Computed values

Task: estimate the r2SCAN result for Ru4RhAg [P-6m2].
Answer: computed band gap 0.00 eV

Q: What does r2SCAN give for ordered MgGeP0.5Sb1.5 [C2]?
A: The computed band gap is 0.92 eV.

Task: estimate the HSE06 result for Ca2V2O7 (calcium pyrovanadate) [P-1].
Answer: computed band gap 4.52 eV
Experimentally, it has a band gap of 2.67 eV (powder, UV-visible absorption edge).

Q: What does HSE06 give for PdInAu2Sn2 [R3m]?
A: The computed band gap is 0.00 eV.

Task: estimate the v2-sregTM result for MgZrPd2 [P4/mmm].
Answer: computed band gap 0.00 eV

Task: estimate the r²SCAN+D3(BJ) result for Mg2HfO4 [C2/m] ((100) in-plane biaxial strain of -0.75%).
Answer: computed band gap 4.47 eV

Task: estimate the HSE06 result for SnMoS4 [Cm] ((100) in-plane biaxial strain of +4.5%).
Answer: computed band gap 0.00 eV

Task: estimate the MVS result for CaCd2PdPt [Cmcm].
Answer: computed band gap 0.00 eV

Q: What does HSE06 give for ordered TiAuCuIn0.5Al0.5 [P-4m2]?
A: The computed band gap is 0.00 eV.

Task: estimate the M06-SX result for LuFBr2 [Immm].
Answer: computed band gap 5.35 eV

Task: estimate the HISS+SOC result for CaB2TiO6 [R-3c] (at the lattice parameters of CaB2HfO6).
Answer: computed band gap 5.67 eV

Q: What does HSE06 give for K2HgSnSe4 [I-42m] ((001) in-plane biaxial strain of -3%)?
A: The computed band gap is 2.37 eV.
In experiments on unstrained K2HgSnSe4 (tetragonal), the band gap is 2.01 eV.

Q: What does PBEsol give for α-rhombohedral elemental boron (at a pressure of 10 GPa)?
A: The computed band gap is 1.10 eV.
Experiment gives B (phase not stated) at ambient pressure a band gap of 1.5 eV (approximate).

Q: What does BLYP give for ZrO (zirconium(II) oxide) [P-62m] (at the lattice parameters of TiO)?
A: The computed band gap is 0.00 eV.

Task: estimate the HSE06 result for BeZn3S2Se2 [Cmm2].
Answer: computed band gap 3.27 eV

Q: What does HSE06 give for rhombohedral KNbO3 [R3m] (+1% biaxial strain in the (11-20) plane)?
A: The computed band gap is 3.73 eV.

Q: What does HSE06 give for SrTe2 [I4/mcm] (at the lattice parameters of CaTe2)?
A: The computed band gap is 0.84 eV.

Task: estimate the HSE06 result for TiMoGeC3 [P3m1] ((0001) in-plane biaxial strain of -0.8%).
Answer: computed band gap 0.00 eV

Q: What does HSEsol+SOC give for Ag2Au [I4/mmm] ((001) in-plane biaxial strain of +1%)?
A: The computed band gap is 0.00 eV.

Q: What does HSEsol give for Pt4S3Se3Te2 [P3m1] (on the lattice of Hf4S3Se3Te2) (remark: doubtful: the gap is so narrow that the bands may be crossed or inverted)?
A: The computed band gap is 0.05 eV.

Task: estimate the HSEsol result for Au2Ge2BiSb [Pm] (+0.5% [001] uniaxial strain) (remark: doubtful: it relaxed to a cell whose proportions differ from the given one's by over 8%).
Answer: computed band gap 0.00 eV

Task: estimate the evGW0@r²SCAN result for AsNO [Cc] (at the lattice parameters of PNO).
Answer: computed band gap 5.06 eV

Task: estimate the r²SCAN+D3(BJ) result for ordered RhCd0.5Zn1.5 [Cmmm].
Answer: computed band gap 0.00 eV

Q: What does LDA give for Ti2WCu [Fm-3m]?
A: The computed band gap is 0.00 eV.